| Compound | Symmetry | System | measured | Method | Remark | Result |
|---|---|---|---|---|---|---|
| RuZn2Cu4 | R3m | - | - | GGA-PBEsol | - | volume per atom 12.4 Å³ per atom |
| tetragonal SnGe2Si13 | P-42m | - | - | HSE | - | theoretical minimum direct band gap 0.894 eV |
| orthorhombic HfZrTa6Ge4 | Amm2 | - | - | GGA-PBEsol | - | volume per atom 17.4 Å³ per atom |
| TlVF8 | Amm2 | -1% uniaxial strain along [001] | - | r²SCAN | - | conduction-band effective mass 0.56 m0 |
| La2NOCl | P3m1 | - | - | SG4 | - | volume per atom 20.3 Å³ per atom |
| rhombohedral scandium sesquioxide (Sc2O3) | R-3c | - | Sc2O3 (Ia-3): electronic permittivity = 3.96 (square of refractive index), refractive index = 1.994 (at 589 nm) | GGA-PBEsol | - | lowest Γ-point phonon frequency excluding acoustic modes (imaginary reported as negative) 205.4 1/cm; average high-frequency dielectric constant 4.827; static refractive index n(0) averaged over directions 2.197; double refraction (ne − no) -0.083 |
| tetragonal TaTi | P4/nmm | (100) plane strained biaxially by +3% | - | BEEF-vdW | - | theoretical electronic band gap 0.00 eV |
| tetragonal Sc2FeTl4Sn2 | I4/mmm | - | - | r²SCAN | doubtful | lowest Γ-point phonon frequency excluding acoustic modes (imaginary reported as negative) 19.58 1/cm |
| triclinic Ga2Sb2Te5Se | P1 | - | - | vdW-DF3-opt1 | - | theoretical electronic band gap 0.84 eV |
| Ru2Ag2Co | R3m | spins 120° spiral | - | WC | - | density of states within about 0.4 eV of the Fermi energy 0.941 states/eV per atom; largest local magnetic moment (spin contribution) 1.645 Bohr magnetons; relative energy vs. the run started with all spins parallel -1.031 meV per Co atom |
| tetragonal C5H12O4 | I-4 | external pressure of 2 GPa | - | DSH | - | theoretical minimum direct band gap 9.493 eV |
| trigonal VMo2Si3C6 | P3m1 | - | - | SCAN+rVV10 | doubtful: the cell isn't fully relaxed | volume per atom 11.2 Å³ per atom |
| Ti3MoAl2 | P4/mmm | - | - | DFT-LDA | - | formation energy -0.36 eV/atom |
| zinc-blende cadmium(II) selenide | - | (110) plane strained biaxially by +2.4% | - | PET-OMAD-S (machine-learned potential) | - | strain energy 7.806 meV per atom; average in-plane normal stress (+ tensile, − compressive) 1.848 GPa |
| monoclinic Zn2Sn2SiO8 | C2/m | keeping the Cd2Sn2SiO8 lattice | - | GGA-PBEsol | - | theoretical minimum direct band gap 1.483 eV |
| tetragonal CaPt2AlGa | P4/nmm | keeping the CaPt2AlSi lattice | - | GGA-PBEsol | - | second-order elastic constant C33 202.5 GPa; second-order elastic constant C44 39.54 GPa; polycrystalline Poisson's ratio ν (Hill average) 0.393; isotropic aggregate VP 4.258 km s⁻¹; vt (polycrystal) 1.789 km s⁻¹; Debye temperature derived from elastic moduli 231.2 K |
| Lu2IrCo | P4/mmm | - | - | DFT-LDA | doubtful: the smearing may have much effect on the result | density of states within about 0.2 eV of the Fermi energy 0.540 states/eV per atom; Fermi velocity averaged over the Fermi surface 3.890 10⁵ m/s; largest local magnetic moment (spin contribution) 0.000 Bohr magnetons |
| triclinic C3H5N9 | P-1 | (001) plane strained biaxially by +2%, remaining dimensions unchanged | - | HISS | - | theoretical electronic band gap 5.27 eV |
| trigonal Pb3Sn3S2Se4 | P-3m1 | - | - | HSE | - | theoretical minimum direct band gap 0.250 eV |
| monoclinic MoTaSnS6 | Cm | - | - | HSE | doubtful: it includes the strain energy of another functional's geometry | formation energy -0.71 eV/atom |
| orthorhombic Ca2HfSc3Ir4 | C222 | - | - | MACE-MPA-0 (machine-learned potential) | without LO-TO splitting | highest phonon wavenumber at q = 0 (without LO–TO splitting) 220 1/cm |
| orthorhombic Fe3C2 | Cmcm | - | - | GGA-PBEsol | - | bulk modulus 303 GPa |
| tetragonal TiNbSb | I4mm | - | - | vdW-DF3-opt1 | doubtful: it includes the strain energy of another functional's geometry | formation energy -0.33 eV/atom |
| orthorhombic BaPbTi2O6 | Pmm2 | - | - | HSE | - | lowest Γ-point phonon frequency excluding acoustic modes (imaginary reported as negative) -66.30 1/cm |
| tetragonal AgBGeS4 | I-4 | - | - | GGA-PBEsol | - | unit-cell parameter a 5.535 Å; lattice constant c 8.857 Å; ρ 3.912 g/cm³; mean NN distance 2.050 Å |
| trigonal PbMnWO6 | P312 | keeping the BaMnWO6 lattice | - | DSH | - | theoretical electronic band gap 2.59 eV |
| trigonal BaVSbO6 | P312 | - | - | PET-OMAD-S (machine-learned potential) | - | bulk modulus 90 GPa |
| monoclinic Mn3Ni7 | C2/m | - | - | MACE-MPA-0 (machine-learned potential) | not the ground state | volume per atom 11.6 Å³ per atom |
| beta-cristobalite silicon(IV) oxide | I-42d | (100) plane strained biaxially by -1.2% | unstrained SiO2 (P42/mnm): optical gap = 8.75 eV (single crystal, 290 K, optical absorption threshold) | HSE | - | theoretical minimum direct band gap 7.706 eV; strain energy 1.745 meV per atom; average in-plane normal stress (+ tensile, − compressive) -1.204 GPa |
| monoclinic C4H3BrN2 | P21/c | external pressure of 2 GPa | - | DFT-LDA | - | conduction-band effective mass 3.28 m0 |
| elemental ruthenium (Ru) | - | - | volume = 13.57 Å³/atom (diffraction) | GGA-PBEsol | - | volume per atom 13.3 Å³ per atom |
| orthorhombic Co7Ag | Fmm2 | (001) plane strained biaxially by +1% | - | EAM (force field) | - | strain energy 1.735 meV per atom; average in-plane normal stress (+ tensile, − compressive) 2.307 GPa |